Simulation summary

1. Al5P2Sb2As in P1, No. 1: HSE06 calculated band gap 1.81 eV
2. Ba4SnGeSeS7 in P1, No. 1: PBEsol average electron effective mass 0.46 mₑ
3. tetrarooseveltite (bismuth arsenate), -1.5% (110) biaxial strain, out-of-plane dimension fixed: r2SCAN0 calculated band gap 5.50 eV
4. BaAlGaSiSe6 in P1: r2SCAN+D3(BJ)-ATM (remark: doubtful: it includes the strain energy of another functional's geometry) E_form -1.13 eV/atom
5. HfZr3N in Pm-3m, No. 221: TM density of states within about 0.2 eV of the Fermi energy 0.854 states/eV per atom
6. CuNiGe3O8 in Cm, No. 8: LDA+U+SOC net spin moment 0.23 μ_B/atom
7. TaWMo2 in C2/m, No. 12: optB88-vdW density of states within about 0.2 eV of the Fermi energy 0.428 states/eV per atom, average band velocity magnitude at EF 7.497 10⁵ m/s
8. TiV2Ru in F-43m, No. 216: PBEsol volume per atom 13.5 A^3/atom
9. CsRbLiRhBr6 in P3m1, No. 156: HSE06 E_form -1.45 eV/atom
10. SrPtGaSn2 in Fmm2: AM05 volume per atom 23.7 A^3/atom
11. CuAuSn in I4/mmm, No. 139, +1.5% biaxial strain parallel to (001): r2SCAN perpendicular strain ε⊥ along the (001) normal -1.634 %
12. TlAlS2 in I-4m2, No. 119: DSH calculated smallest direct gap 3.252 eV
13. VInSbF6 in P3, No. 143: HSE06 maximum local spin moment 2.694 μB
14. La2Cu2GeZn in P-6m2, No. 187: r2SCAN volume per atom 22.2 A^3/atom
15. Pd3Pb in Pm-3m: PBEsol volume per atom 16.5 A^3/atom; vs measured: volume 16.16 Å³/atom (diffraction)
16. ZrNb5C6 in P4/mmm, No. 123: PET-MAD-S 1.6 (machine-learned potential) wavenumber of the lowest-lying optical phonon at the Brillouin zone centre (negative if imaginary) 66.92 cm⁻¹
17. AuAg3 in I4/mmm, No. 139, -3% biaxial strain parallel to (001): PBEsol volume per atom 16.4 A^3/atom
18. Mg4ZnO5 in R-3m, No. 166: PBEsol calculated smallest direct gap 3.379 eV
19. Zr2PdAu3 in P4mm: PBEsol density of states within about 0.2 eV of the Fermi energy 0.436 states/eV per atom, VRH shear modulus G 56.99 GPa, Hill Young's modulus EH 154.0 GPa, second-order elastic constant C11 200.7 GPa, second-order elastic constant C12 171.1 GPa, second-order elastic constant C13 123.8 GPa
20. K2Li2SeTe in P4mm, No. 99, -1.2% [110] uniaxial strain: r2SCAN wavenumber of the lowest-lying optical phonon at the Brillouin zone centre (negative if imaginary) 79.75 cm⁻¹, mean high-frequency relative permittivity 3.935, isotropically averaged refractive index n(λ → ∞) 1.984
21. Sc2FeAuC in P4/mmm, No. 123, P = 4 GPa: HSE06 (remark: without LO-TO splitting) highest Γ-point phonon frequency 843 cm⁻¹
22. ScGaN2 in P2/m, No. 10, +2.4% (100) biaxial strain, out-of-plane dimension fixed: PBEsol (remark: without LO-TO splitting) highest Γ-point phonon frequency 657 cm⁻¹
23. RbO in Cmce: MACE-MPA-0 (machine-learned potential) E_form -1.12 eV/atom; vs measured: Rb2O2 (Immm): formation enthalpy -472 kJ/mol (298 K)
24. MgCo4Te2Se3 in P1, No. 1: PBEsol+SOC net spin moment 0.19 μ_B/atom